Computed values

Formula, Symmetry, System, Functional, Remark, Result, measured
Mn22GaB6, Fm-3m, "double counting: fixed, bands: r2scan, kelvin: 600", "r2SCAN+DMFT at 600 K with a fixed double counting, paramagnetic", -, "Eg (DMFT, paramagnetic) 0.0 eV; equal-time local moment from DMFT 2.52 μB", -
TiCo3, I4/mmm, -, DFT-r2SCAN, -, computed bandgap energy 0.00 eV, -
HfTa2C2, R-3m, -, DFT-r2SCAN, -, bulk elastic modulus 261 GPa, -
Cu2PdGeO5, Pmma, -, DFT-r2SCAN, -, net magnetic moment μ 0.00 μB/atom, -
K3Ca2Ni4Fe2O16, P-3m1, -, DFT-r2SCAN, the magnetic order is undecided, net magnetic moment μ 0.24 μB/atom, -
Ba3Cu2O5, P-1, -, DFT-r2SCAN, -, largest atom-resolved magnetic moment 0.53 μB; net magnetization 0.00 T; FM stabilisation energy against the most favourable competing order -83 meV per magnetic atom, -
Ti2VCoZnSi, P-4m2, -, DFT-r2SCAN, the magnetic order is undecided, largest atom-resolved magnetic moment 1.58 μB; net magnetization 0.12 T; Fermi-level spin polarization magnitude 49 %, -
Co2NiB2, Cmmm, -, DFT-r2SCAN, -, shear modulus G 125.5 GPa; elastic modulus (E) 323 GPa, -
Cr2Ge, P-3m1, "double counting: fixed, kelvin: 600", PBEsol+DMFT at 600 K with a fixed double counting, -, "percentage of magnetic-ion-derived states at the poorer edge of the DMFT gap Eg, reported as 0 if Eg is zero or set by a wide band 0.00 %", -
alpha-Ti, P63/mmc, -, DFT-r2SCAN, -, computed bandgap energy 0.00 eV, "band gap 0 eV (a metal, no gap)"
FeF3, Pm-3m, -, r2SCAN+U, -, cell volume per atom 14.3 Å3/atom, FeF3 (R-3c): volume 12.98 Å³/atom (diffraction)
BaSr5O6, C2/m, -, derived from diffusion Monte Carlo on cohesion (with LDA's fixed nodes) and from the RPA on formation and cohesion (on r2SCAN's orbitals), -, RPA underestimation of the cohesive energy 0.20 eV/atom, -
ZnSnWSe5, C2, -, r2SCAN+rVV10, -, ρ 6.71 g/cm^3; energy above the lowest-energy combination of other phases 63 meV atom⁻¹; E_coh per atom 3.92 eV/atom, -
YMnB, Cmcm, -, r2SCAN+rVV10, -, net magnetic moment μ 0.00 μB/atom, -
K8Ru4Nb3SbO24, Pm-3m, -, DFT-HSE06, -, computed bandgap energy 0.87 eV, -
La2Tc3O9, Imma, -, DFT-HSE06, -, computed bandgap energy 2.16 eV, -
MgAlGeN3, P61, -, DFT-r2SCAN, -, net magnetic moment μ 0.00 μB/atom, -
SrTiNb2N5, Cmcm, -, DFT-r2SCAN, -, cell volume per atom 13.1 Å3/atom, -
NiB12, R-3m, -, DFT-r2SCAN, -, ρ 3.37 g/cm^3; E_coh per atom 5.97 eV/atom, NiB12 (phase not stated): density 3.107 g/cm³ (X-ray)
Ru2WO6, P-42_1m, -, DFT-r2SCAN, -, ρ 8.26 g/cm^3; E_coh per atom 5.76 eV/atom; total density of states (TDOS) at EF 0.239 per eV per atom, -
Al2TiS4, I-42d, -, r2SCAN+rVV10, -, cell volume per atom 18.0 Å3/atom, -
Cu2ZnNiO5, C2/m, -, r2SCAN+U, -, cell volume per atom 10.0 Å3/atom, -
Nb2V4InSn, P4/mmm, -, DFT-r2SCAN, -, net magnetic moment μ 0.00 μB/atom, -
Ba2CrRuO6, Fm-3m, -, DFT-r2SCAN, -, ρ 6.93 g/cm^3; E_coh per atom 5.47 eV/atom, -
AsF5, P63/mmc, (10-12) surface, r2SCAN+rVV10, -, surface energy γ 0.13 J/m^2, -
SrNi3B3, C2/m, -, DFT-r2SCAN, -, cell volume per atom 13.0 Å3/atom, -
BeMnO3, R-3, -, r2SCAN+U, -, ρ 4.20 g/cm^3; energy above the lowest-energy combination of other phases 168 meV atom⁻¹, -
YIn2N3, R3m, -, DFT-r2SCAN, -, ΔHf -0.64 eV/atom, -
BaCo2N2, P-3m1, "double counting: fixed, bands: pbesol, kelvin: 600", PBEsol+DMFT at 600 K with a fixed double counting, -, "percentage of magnetic-ion-derived states at the poorer edge of the DMFT gap Eg, reported as 0 if Eg is zero or set by a wide band 0.00 %", -
InSn2Bi, Pmmn, (001) slab, r2SCAN+rVV10, -, surface energy γ 0.52 J/m^2, -
TlNiInI6, P312, -, r2SCAN+U+rVV10, -, ρ 5.45 g/cm^3; energy above the lowest-energy combination of other phases 59 meV atom⁻¹, -
Bi, I4_1/amd, -, DFT-PBEsol, -, net magnetic moment μ 0.00 μB/atom, -